Calculated properties

cubic CoIrMnGe (F-43m), under an applied pressure of 12 GPa | SevenNet-0 (machine-learned potential) | lowest optical phonon at the zone centre (negative if imaginary) 82.89 cm⁻¹
Sr4PbS5 (I4/mmm) | WC | calculated band gap 1.37 eV
cubic InIr2Zr (Fm-3m) | RPA@r2SCAN | formation energy -0.63 eV/atom
chalcopyrite silver aluminum diselenide (I-42d), uniaxial strain ε = +1% along [001] | HSE06 | calculated smallest direct gap 2.318 eV | energy relative to the unstrained cell 0.226 meV/atom | uniaxial stress, positive in tension 0.314 GPa [measured: unstrained AgAlSe2 (I-42d): band gap 2.55 eV]
La2CuAg (R3m) | HSE06 | calculated band gap 0.00 eV
LiVCoAl (F-43m), +2.4% biaxial strain in the (001) plane | r2SCAN | lowest optical phonon at the zone centre (negative if imaginary) 217.9 cm⁻¹
tetragonal IrCo3Nb4 (I4/mmm), uniaxial strain ε = -3% along [110] | r2SCAN (remark: without LO-TO splitting) | highest zone-center phonon 276 cm-1
YNi2Ga4 (I4/mmm) | SevenNet-l3i5 (machine-learned potential) | volume 15.5 Å³/atom
tetragonal magnesium selenide (P4_2/mnm) | LDA | volume 26.5 Å³/atom
BaTiN2 (P4/nmm) | r2SCAN | calculated band gap 1.01 eV
PdNi2Al (P4/mmm) | r2SCAN (remark: without LO-TO splitting) | highest zone-center phonon 307 cm-1
tetragonal ordered AlAs0.5Sb0.5 (P-4m2), using the Ga2AsSb cell parameters | PBE0 | calculated smallest direct gap 1.971 eV
monoclinic ordered Si0.5Ge0.5 (Cm), under an applied pressure of 3 GPa | PBEsol | volume 20.6 Å³/atom
monoclinic ordered Ba0.2Ca0.8Te (C2/m), -4.5% biaxial strain parallel to (001) | MACE-MPA-0 (machine-learned potential) | volume 33.0 Å³/atom
tetragonal PbMgCs2Se4 (I-42m), using the Cs2MgPbTe4 cell parameters | PBEsol | lowest optical phonon at the zone centre (negative if imaginary) 16.10 cm⁻¹
tetragonal ZnMgGeS4 (I-4), under uniaxial strain of +2.4% in the [110] direction, other dimensions fixed | HSE06 | calculated smallest direct gap 3.384 eV
monoclinic Al2Ga2PSb2As (C2) | HSE06 | calculated band gap 1.51 eV
Zr2CoIr3In2 (C222) | r2SCAN+rVV10 | density of states within about 0.2 eV of the Fermi level 0.278 states/eV per atom
monoclinic Ga3InSb3As (Cm) | PBEsol+D3(BJ) (remark: doubtful: it includes the strain energy of another functional's geometry) | formation energy -0.06 eV/atom
rhombohedral yttrium orthochromite (R-3c), using the LaCrO3 cell parameters | PBEsol (remark: without LO-TO splitting) | highest zone-center phonon 621 cm-1
orthorhombic ordered Ga0.75Al0.25N (Amm2), uniaxial strain ε = +3% along [001] | SCAN | calculated smallest direct gap 2.437 eV [measured: Ga0.75Al0.25N (alloy, P63mc): band gap 3.95 eV (film, 106 nm, 300 K, spectroscopic ellipsometry)]
tetragonal Ni4Cr (I4/m) | PET-OMat-S (machine-learned potential) | lowest optical phonon at the zone centre (negative if imaginary) 201.2 cm⁻¹
FeAg2Cu (P4/mmm) | r2SCAN | magnetic moment 0.76 μB/atom
trigonal InAl5As3Bi3 (P3m1) | HSE06 | volume 28.1 Å³/atom